DFT results

tetragonal Ca₆MgCd₃Ga₂ in I4mm, #107
functional: DFT (r2SCAN)
formation energy: -0.4 eV per atom

GdAgGa2Al in I-4m2
functional: DFT (PBEsol)
density: 7.653 g/cm³
mean distance to the nearest neighbour: 2.621 Å
lattice constant a: 4.124 Å
lattice constant c: 11.01 Å
mean distance from the Gd site to its 16 nearest neighbours: 3.296 Å

rhombohedral TaNb₃Se₈ in R3m, #160
functional: r2SCAN+D3(BJ)
remark: doubtful: the cell and its end members may not have kept one structure
energy of mixing from TaSe2 and NbSe2 in the R3m structure: -5.575 meV/atom

HfTaZrSi6 in P2, on the lattice of HfTaVSi6
functional: hybrid DFT (HSE06)
density of states within about 0.2 eV of the Fermi level: 0.200 states/eV per atom

orthorhombic LiSb₃O₄Br₂ in Amm2, #38
functional: r2SCAN+D4
mean electronic relative permittivity: 5.698
long-wavelength refractive index (mean over directions): 2.387

K2NaInI4 in P2/m, +0.75% uniaxial strain along [010]
functional: HISS+SOC
calculated band gap: 3.6 eV

rhombohedral KAlSbH in R3m, #160, +2% biaxial strain in the (0001) plane
functional: r2SCAN+SOC
calculated band gap: 1.9 eV

tetragonal Ge₂Sn in I4₁/amd, #141
functional: DFT-LDA
density of states within about 0.2 eV of the Fermi level: 0.092 states/eV per atom

MgZrZn in P4/nmm
functional: hybrid DFT (HSE06)
volume: 20 Å³ per atom

monoclinic Ga₂Al₃O₈ in C2/m, #12, -1% biaxial strain in the (010) plane
functional: DFT (PBEsol)
remark: without LO-TO splitting
highest zone-center phonon: 771 cm⁻¹

tetragonal NbRuNiAl in I4̄m2, #119, at 2 GPa
functional: rSCAN
density of states within about 0.2 eV of the Fermi level: 0.602 states/eV per atom
mean Fermi velocity: 2.442 10⁵ m/s

orthorhombic TaNb₂AsP₂ in Imm2, #44
functional: DFT (PBEsol)
remark: without LO-TO splitting
highest zone-center phonon: 392 cm⁻¹

monoclinic Sr₃CaSiGeO₈ in C2, #5
functional: HISS
transverse speed of sound in a polycrystal: 2.934 km/s
elastic Debye temperature: 397.9 K

Ga3PAs2 in P3m1, +1.5% uniaxial strain along [0001]
functional: WC
calculated band gap: 0.6 eV

monoclinic FeCoGa₂ in C2/m, #12
functional: DFT (PBEsol)
density of states within about 0.4 eV of the Fermi level: 0.862 states/eV per atom
spin polarisation near the Fermi level: -21.41 %
largest spin moment on one atom: 0.387 μB

Cd5HgS4Te2 in P3m1
functional: DFT (PBEsol)
remark: without LO-TO splitting
highest zone-center phonon: 287 cm⁻¹

MnP-type NiSi in Pnma, +2% uniaxial strain along [100]
functional: PBEsol+DMFT
calculated band gap: 0.0 eV
measured: unstrained NiSi (Pnma): band gap = 0 eV (a metal, no gap)

tetragonal TaNbRu₆ in P4/mmm, #123
functional: DFT (r2SCAN)
lattice constant a: 3.872 Å
lattice constant c: 7.743 Å
density: 12.59 g/cm³
mean distance to the nearest neighbour: 2.736 Å

monoclinic Hf₂Pt₂ZnHg in C2/m, #12, -0.8% biaxial strain in the (001) plane
functional: SevenNet-l3i5 (machine-learned potential)
lowest optical phonon at the zone centre (negative if imaginary): 38.78 cm⁻¹

monoclinic Pb₂Cd₂S₃Te in Pm, #6, +4.5% uniaxial strain along [010]
functional: SevenNet-0 (machine-learned potential)
energy relative to the unstrained cell: 3.811 meV/atom
uniaxial stress, positive in tension: 0.883 GPa

trigonal HfTa₅C₆ in P3̄m1, #164
functional: PET-OMat-S (machine-learned potential)
volume: 11 Å³ per atom

TiMoWAl in P4mm
functional: PET-OMat-S (machine-learned potential)
elastic constant C44: 97.94 GPa
Poisson's ratio (Hill average): 0.303
longitudinal speed of sound in a polycrystal: 5.475 km/s
transverse speed of sound in a polycrystal: 2.910 km/s
elastic Debye temperature: 385.1 K

TeSe2 in C2
functional: rev-vdW-DF2
volume: 28 Å³ per atom

tetragonal La₄Ru₄Si₃Ge in I4mm, #107, at 0.5 GPa
functional: DFT (PBEsol)
density of states within about 0.4 eV of the Fermi level: 0.694 states/eV per atom

orthorhombic TiIrRhPt in Pmmm, #47, +1.5% uniaxial strain along [100]
functional: DFT (PBEsol)
density of states within about 0.2 eV of the Fermi level: 0.504 states/eV per atom
mean Fermi velocity: 5.191 10⁵ m/s
energy relative to the unstrained cell: 3.168 meV/atom
uniaxial stress, positive in tension: 4.749 GPa

orthorhombic In₂Ga₃As₅ in Imm2, #44
functional: hybrid DFT (HSE06)
calculated band gap: 0.8 eV
measured: Ga0.6In0.4As (alloy, F-43m): band gap = 0.9 eV (polycrystal, direct, n-type, extrapolated to 0 K, optical absorption)

Ag in Fm-3m, +1% uniaxial strain along [110]
functional: hybrid DFT (HSE06)
density of states within about 0.2 eV of the Fermi level: 0.234 states/eV per atom
mean Fermi velocity: 16.21 10⁵ m/s

stannite Ag₂ZnSiSe₄
functional: r2SCAN+D3(BJ)-ATM
remark: doubtful
static dielectric constant: 10

Na3Ag3Sb2 in R-3m
functional: PET-OMat-S+D3(BJ) (machine-learned potential)
formation energy: -0.2 eV per atom

tetragonal Ti₃Co₂Ga in P4/mmm, #123
functional: MACE-MPA-0 (machine-learned potential)
formation energy: -0.4 eV per atom

cubic MgHfRuRh in F4̄3m, #216
functional: PET-MAD-S 1.6 (machine-learned potential)
longitudinal speed of sound in a polycrystal: 4.984 km/s
transverse speed of sound in a polycrystal: 2.797 km/s
elastic Debye temperature: 369.9 K

cubic Ru₂CuAl in Fm3̄m, #225
functional: hybrid DFT (HSE06)
bulk modulus: 226 GPa